Calculated properties

| crystal | symmetry | system | method | remark | result | observed |
|---|---|---|---|---|---|---|
| C (carbon) | #141 | boron on a lattice site, 3.12% B-doped, under -1% (001) epitaxial strain | DFT (PBEsol) | - | a-axis length 2.490 Å; lattice parameter c 3.579 Å; average nearest-neighbor distance at the 4-coordinate dopant site 1.577 Å; atomic volume change ΔΩ/Ω0 0.563 % | - |
| PbFCl-type SrFBr (100) surface | - | slab thickness = 8.3 Å | r2SCAN meta-GGA | - | electron affinity (EA) 1.2 eV | - |
| In | R-3m | - | PW91 | - | calculated band gap 0.0 eV | In (phase not stated): band gap 0 eV (a metal, no gap) |
| Hf4S7O | #1 | - | WC | - | GH 42.07 GPa; Young's modulus (Voigt–Reuss–Hill average) 111.4 GPa | - |
| GeSi4 | R-3m | neutral Si vacancy (site 2 of 4), 30-atom cell, Ge-rich | PET-MAD-S 1.6 (machine-learned potential) | - | E_f 3.9 eV | - |
| Ba3C | #193 | - | rSCAN | - | average DOS within approximately ±0.4 eV of the Fermi level 0.887 states/eV per atom | - |
| TiZrSi2 (010) surface | #26 | slab thickness = 10.3 Å | DFT-LDA | - | E_vac − EF 3.7 eV | - |
| AlGa2BN4 | Amm2 | - | DFT (PBEsol) | doubtful: the cell and its end members may not have kept one structure | ΔE_mix vs. Amm2 AlB3N4 and Amm2 AlGa3N4 131.5 meV per atom | - |
| AlGa2InO6 | #146 | lead incorporated on the indium sublattice, substituted fraction x = 1/4 | DFT (PBE) | - | net spin magnetisation per cell 0.924 μB; maximum site-projected spin moment 0.219 μB | - |
| Zn6S4SeTe | P3m1 | neutral Zn vacancy (site 3 of 6), 36-atom cell, from the pure elements | DFT (PBE) | doubtful: it includes the strain energy of another functional's geometry | E_f 2.4 eV | - |
| NaYO2 (sodium yttrium oxide) | #166 | (11-20) face, slab thickness = 3.4 Å | HSE06@PBE | - | calculated band gap 4.1 eV | - |
| AlGa2PAs2 | #8 | - | SevenNet-l3i5 (machine-learned potential) | - | lowest optical-branch frequency at the BZ center (negative for an imaginary mode) 87.04 cm-1 | - |
| SrH4O3 | #26 | sheet, 2-layer slab | revPBE+D3(BJ) | - | CBM effective mass 0.53 mₑ | - |
| Cd3Hg3Se2Te4 | P1 | Sb substituting for Se (site 1 of 2), 1 in 4 | DFT (PBEsol) | - | calculated energy of the lowest unoccupied state relative to the highest occupied state 0.000 eV | - |
| CuPt-type AlInP2 | - | neutral lithium in an interstitial position, simulation box of 28 atoms | DFT (PBE) | - | largest atomic shift in the host crystal 0.075 Å | - |
| 1T'-tantalum ditelluride | #12 | - | PET-MAD-S 1.6 (machine-learned potential) | doubtful: it includes the strain energy of another functional's geometry | heat of formation -0.4 eV/atom | - |
| NiSi3P4 | #121 | - | mBJ | - | calculated largest gap near EF 0.691 eV; calculated energy of the lowest unoccupied state relative to the highest occupied state 0.691 eV | - |
| WHf (110) surface | #221 | slab thickness = 7.0 Å | DFT-LDA | - | E_vac − EF 4.8 eV | - |
| TiB (titanium monoboride) | #62 | carbon incorporated on the boron sublattice, substituted fraction x = 1/16 | DFT (PBE) | - | average DOS within approximately ±0.4 eV of the Fermi level 0.524 states/eV per atom | - |
| GeSiC2 | #156 | neutral interstitial silicon, 36-atom simulation cell, with respect to the elemental phases | SevenNet-l3i5+D3(BJ) (machine-learned potential) | - | E_f 4.6 eV | - |
| TiSSe | #186 | sheet, 4-layer slab | DFT-LDA | - | average DOS within approximately ±0.2 eV of the Fermi level 0.276 states/eV per atom | - |
| BiPb (110) surface | #123 | slab thickness = 5.0 Å | DFT (PBE) | - | average DOS within approximately ±0.2 eV of the Fermi level 0.487 states/eV per atom | - |
| TiSiGe | #13 | - | SevenNet-0 (machine-learned potential) | - | heat of formation -0.5 eV/atom | - |
| R8 silicon (10-11) surface | - | d_slab = 19.8 Å, hydrogen termination | HSE06 hybrid DFT | - | calculated smallest direct gap 1.009 eV | bulk Si (Fd-3m): smallest direct gap 3.29 eV (single crystal, 300 K, low-field Schottky-barrier electroreflectance) |
| Tl3SbS3 | #160 | - | MACE-MPA-0 (machine-learned potential) | - | average volume per atom 30 A^3/atom | - |
| In3GaAl2Sb6 | Cm | neutral Sb vacancy (site 6 of 6), 36-atom cell | DFT (PBEsol) | - | average displacement of first-nearest-neighbor atoms away from the defect site -0.697 Å; largest atomic shift in the host crystal 2.862 Å | - |
| Fe | - | (0001) film, about 10 Å thick | optB88-vdW | doubtful | average DOS within approximately ±0.2 eV of the Fermi level 1.734 states/eV per atom | - |
| Zr2CN (10-10) surface | #166 | slab thickness = 3.8 Å | DFT (PBE) | - | calculated band gap 0.0 eV | - |
| TaHf2C3 | #71 | - | DFT (PBEsol) | - | average DOS within approximately ±0.4 eV of the Fermi level 0.226 states/eV per atom | - |
| RbAu4In6 | P-6m2 | neutral Au-on-In antisite (11-fold site), 33-atom cell, from the pure elements | optB88-vdW | doubtful: it includes the strain energy of another functional's geometry | E_f 0.1 eV | - |
| WSSe | #160 | sheet, 3-layer slab | PBE+D3(BJ) | doubtful | ionization potential 3.8 eV | - |
| Co2GaAl | P4/mmm | - | DFT (PBEsol) | - | heat of formation -0.5 eV/atom | - |